PtZn3 (space group No. 139)
functional: r2SCAN meta-GGA
electronic DOS in a window of about ±0.2 eV centered on the Fermi energy: 0.218 states/eV per atom
mean Fermi velocity ⟨vF⟩: 10.28 10⁵ m/s

V3Te2 (space group No. 139), atomically thin sheet, number of layers: 1
functional: DFT-LDA
electronic DOS in a window of about ±0.2 eV centered on the Fermi energy: 0.729 states/eV per atom

LiYPo2 (space group No. 166)
functional: PET-MAD-S 1.6 (machine-learned potential)
volume per atom: 30.6 Å³/atom

ZnAs2 (space group P21/c), (001) surface, 3.9 Å film
functional: HSE06 hybrid DFT
calculated Eg (direct): 1.131 eV
expt.: bulk ZnAs2 (P21/c): band gap 0.98 eV (300 K, exciton line in transmission plus binding energy)

Mg2TiAu3 (space group No. 123)
functional: DFT (PBEsol)
electronic DOS in a window of about ±0.2 eV centered on the Fermi energy: 0.538 states/eV per atom
spin polarization near EF: 20.20 %
maximum local spin moment: 0.584 Bohr magnetons

Fe4Pt3Pd2 (space group C2/m)
functional: vdW-DF-cx
electronic DOS in a window of about ±0.2 eV centered on the Fermi energy: 0.828 states/eV per atom
spin polarization near EF: -59.28 %
maximum local spin moment: 2.970 Bohr magnetons

IrAu2Zn5 (space group No. 12), neutral Ir on the Zn site (next to 4 Au, 2 Ir and 6 Zn), 32-atom simulation cell, with respect to the elemental phases
functional: r2SCAN meta-GGA
remark: doubtful
E_form: 0.82 eV

ScIrGa (space group No. 62)
functional: PET-MAD-S 1.6 (machine-learned potential)
remark: without LO-TO splitting
top zone-centre optical mode: 258 cm⁻¹

Sn4GeTe5 (space group No. 12), neutral interstitial O, 30-atom simulation cell, with respect to the elemental phases
functional: r2SCAN meta-GGA
remark: doubtful
E_form: -1.16 eV

Pt4Te3Se5 (space group No. 6)
functional: MS1
remark: doubtful: it includes the strain energy of another functional's geometry
enthalpy of mixing ΔH_mix from the Pnma end members PtTe2 and PtSe2: 4.886 meV per atom

delafossite AgInO2 (space group R-3m), Zn substituting for In, 1 in 7
functional: r2SCAN meta-GGA
remark: doubtful
net spin magnetic moment per cell: 1 Bohr magnetons

Zr3N2 (space group No. 12), Ti-on-Zr substitution (site 1 of 2), 1-in-21 replacement
functional: DFT (PBEsol)
energy of substitution: 0.51 eV

RbK5P2 (space group No. 156)
functional: DFT (PBEsol)
bulk modulus B: 15 GPa

HfNi3Ge2 (space group No. 194), neutral vacancy on the Hf sublattice, 36-atom simulation cell
functional: rVV10
electronic DOS in a window of about ±0.4 eV centered on the Fermi energy: 0.595 states/eV per atom

monoclinic ScOF (space group No. 14), (010)-oriented surface, 7.7 Å thick layer
functional: DFT (PBEsol)
conduction band minimum below the vacuum level: 1.14 eV

KInAs (space group No. 2)
functional: DFT-LDA
calculated band gap: 0.22 eV